Calculations on tetragonal ZnZrNi₂ in P4/mmm with DFT-HSE06 yield a lowest optical phonon frequency at Γ (imaginary shown as negative) of 119.1 cm-1.
Calculations on monoclinic ordered In₀.₇₅Ga₀.₂₅P₀.₂₅Sb₀.₇₅ in Pm with PET-OMat-S (machine-learned potential) yield a lowest optical phonon frequency at Γ (imaginary shown as negative) of 11.18 cm-1.
Calculations on triclinic Cu₂TlAlSeS₃ in P1 with PET-OMAD-S+D3(BJ) (machine-learned potential) yield a lowest optical phonon frequency at Γ (imaginary shown as negative) of 55.29 cm-1.
Calculations on cubic Bi₁₂SnO₂₀ in I23 with DFT-r2SCAN yield a lowest optical phonon frequency at Γ (imaginary shown as negative) of 46.22 cm-1.
With DFT-r2SCAN, we obtain for VSi2 in Fddd (-1% biaxial strain in the (100) plane) a lowest optical phonon frequency at Γ (imaginary shown as negative) of 207.8 cm-1.
Calculations on tetragonal MgPt₂In in I4/mmm (biaxial ε_∥ = -3%, (001) plane) with DFT-r2SCAN yield a lowest optical phonon frequency at Γ (imaginary shown as negative) of 87.35 cm-1.
Calculations on ZnMoO4 in P2/c with DFT-r2SCAN yield a lowest optical phonon frequency at Γ (imaginary shown as negative) of 90.77 cm-1.
Calculations on Mg2Cd4ZnTe7 in R3m with DFT-r2SCAN yield a lowest optical phonon frequency at Γ (imaginary shown as negative) of 17.63 cm-1, an orientation-averaged phonon thermal conductivity at 300 K of 4.308 W/m·K, a κ_L perpendicular to c at 300 K of 4.573 W/m·K and an isotopically pure lattice thermal conductivity κ_pure at 300 K, averaged over x, y and z of 4.399 W/m·K.
With DFT-PBEsol, we obtain for NaBaScWO6 in F-43m a lowest optical phonon frequency at Γ (imaginary shown as negative) of -36.60 cm-1, a one-third of the trace of the high-frequency dielectric tensor of 5.168, a direction-averaged n(0) of 2.273 and an extraordinary minus ordinary refractive index of 0.000.
Calculations on cubic TaRu₂Al in Fm3̄m (at the lattice parameters of TaCo₂Al) with DFT-PBEsol yield a lowest optical phonon frequency at Γ (imaginary shown as negative) of 224.7 cm-1.
Calculations on rhombohedral BaSbO₃ in R3̄ (at the lattice parameters of BaBiO₃) with DFT-HSE06 yield a lowest optical phonon frequency at Γ (imaginary shown as negative) of -72.95 cm-1.
Calculations on tetragonal La₂RhNiB₂N₂ in P4̄m2 with DFT-HSE06 yield a lowest optical phonon frequency at Γ (imaginary shown as negative) of 114.9 cm-1.
Calculations on trigonal Ga₃NAs₂ in P3m1 with DFT-PBEsol yield a lowest optical phonon frequency at Γ (imaginary shown as negative) of 52.53 cm-1.
Calculations on LuCuSi in P63mc with DFT-r2SCAN yield a lowest optical phonon frequency at Γ (imaginary shown as negative) of 98.90 cm-1.
Calculations on tetragonal HfRh₄Zn₂Si in P4/mmm with PET-MAD-S 1.6 (machine-learned potential) yield a lowest optical phonon frequency at Γ (imaginary shown as negative) of 97.52 cm-1.
With MACE-MPA-0 (machine-learned potential), we obtain for hexagonal tricobalt nitride (Co₃N) in P6₃22 a lowest optical phonon frequency at Γ (imaginary shown as negative) of 108.4 cm-1.
With DFT-PBEsol, we obtain for tetragonal Zr₂Ag₃ in P4/nmm (biaxial ε_∥ = -1%, (100) plane) a lowest optical phonon frequency at Γ (imaginary shown as negative) of 55.63 cm-1.
Calculations on orthorhombic ordered La₂Se₁.₅S₁.₅ in Pmc2₁ with DFT-PBEsol yield a lowest optical phonon frequency at Γ (imaginary shown as negative) of 44.88 cm-1.
With DFT-PBEsol, we obtain for orthorhombic ordered Ba₀.₅Ca₀.₅Mo₂O₄ in Amm2 (uniaxial ε_[001] = +3.6%, ε_⊥ = 0) a lowest optical phonon frequency at Γ (imaginary shown as negative) of 81.36 cm-1.
Calculations on cubic Sc₂AlHg in Fm3̄m with DFT-PBEsol yield a lowest optical phonon frequency at Γ (imaginary shown as negative) of 111.0 cm-1.
With rVV10, we obtain for rhombohedral LaHBr₂ in R3m a lowest optical phonon frequency at Γ (imaginary shown as negative) of 92.87 cm-1.
Calculations on HfTa3Ga4Sb4 in I4mm with DFT-r2SCAN yield a lowest optical phonon frequency at Γ (imaginary shown as negative) of 78.12 cm-1.
Calculations on rhombohedral Ga₄Al₃N₇ in R3m with DFT-r2SCAN yield a lowest optical phonon frequency at Γ (imaginary shown as negative) of 75.89 cm-1, an orientation-averaged phonon thermal conductivity at 300 K of 116.2 W/m·K, a κ_L perpendicular to c at 300 K of 143.0 W/m·K, a c-axis component of the lattice thermal conductivity tensor at 300 K of 62.66 W/m·K and an isotopically pure lattice thermal conductivity κ_pure at 300 K, averaged over x, y and z of 129.9 W/m·K.
Calculations on trigonal K₂RhO₂F in P3̄m1 with SOGGA11 yield a lowest optical phonon frequency at Γ (imaginary shown as negative) of 75.22 cm-1, a one-third of the trace of the high-frequency dielectric tensor of 5.053, a direction-averaged n(0) of 2.248 and an extraordinary minus ordinary refractive index of -0.820.
With DFT-r2SCAN, we obtain for CuAu-ordered Ga₀.₅Al₀.₅As (external pressure of 2 GPa) a lowest optical phonon frequency at Γ (imaginary shown as negative) of 89.35 cm-1, an orientation-averaged phonon thermal conductivity at 300 K of 47.88 W/m·K, a κ_L perpendicular to c at 300 K of 49.57 W/m·K and an isotopically pure lattice thermal conductivity κ_pure at 300 K, averaged over x, y and z of 48.74 W/m·K. Experiment gives Ga0.5Al0.5As (alloy, F-43m) at ambient pressure a thermal conductivity of 11 W/(m K) (alloy).
With DFT-r2SCAN, we obtain for rhombohedral Ga₇AsSb₆ in R3m (remark: metallic, and in good metals electrons carry most of the heat; the lattice part leaves out scattering by electrons, so may be too high) a lowest optical phonon frequency at Γ (imaginary shown as negative) of 28.49 cm-1, an orientation-averaged phonon thermal conductivity at 300 K of 22.07 W/m·K, a κ_L perpendicular to c at 300 K of 23.14 W/m·K, a c-axis component of the lattice thermal conductivity tensor at 300 K of 19.94 W/m·K and an isotopically pure lattice thermal conductivity κ_pure at 300 K, averaged over x, y and z of 22.50 W/m·K.
Calculations on TiTaWGa in F-43m with PET-MAD-S 1.6 (machine-learned potential) yield a lowest optical phonon frequency at Γ (imaginary shown as negative) of 137.9 cm-1.
With PET-OMat-S (machine-learned potential), we obtain for orthorhombic MgHfZnGa in Pmmm a lowest optical phonon frequency at Γ (imaginary shown as negative) of 114.2 cm-1.
Calculations on monoclinic MoAu in P2₁/m with DFT-PBEsol yield a lowest optical phonon frequency at Γ (imaginary shown as negative) of 69.54 cm-1.
Calculations on Ni2B in C2/m with DFT-r2SCAN yield a lowest optical phonon frequency at Γ (imaginary shown as negative) of 188.5 cm-1.
With DFT-PBEsol, we obtain for chalcopyrite ZnSnP2 in I-42d a lowest optical phonon frequency at Γ (imaginary shown as negative) of 79.62 cm-1, an orientation-averaged phonon thermal conductivity at 300 K of 38.98 W/m·K, a κ_L perpendicular to c at 300 K of 38.10 W/m·K, a c-axis component of the lattice thermal conductivity tensor at 300 K of 40.74 W/m·K and an isotopically pure lattice thermal conductivity κ_pure at 300 K, averaged over x, y and z of 44.95 W/m·K. Measurements on it find a thermal conductivity of 4.2 W/(m K) (polycrystal, 300 K, flash thermal diffusivity).
With DFT-r2SCAN, we obtain for orthorhombic Ag₂SiSTe₂ in Cmc2₁ a lowest optical phonon frequency at Γ (imaginary shown as negative) of 20.24 cm-1.